DFT results

When α-Cr₂O₃ is calculated with HSE06, the computed least direct gap is 4.59 eV, the density is 5.25 g/cm³ and the energy above competing phases is -176 meV/atom. Experimentally, Cr2O3 (R-3c) has a density of 5.21 g/cm³ (corundum). Experimentally, Cr2O3 (corundum, R-3c) has a smallest direct gap of 3.2 eV (film, 300 K, UV-Vis-IR absorption).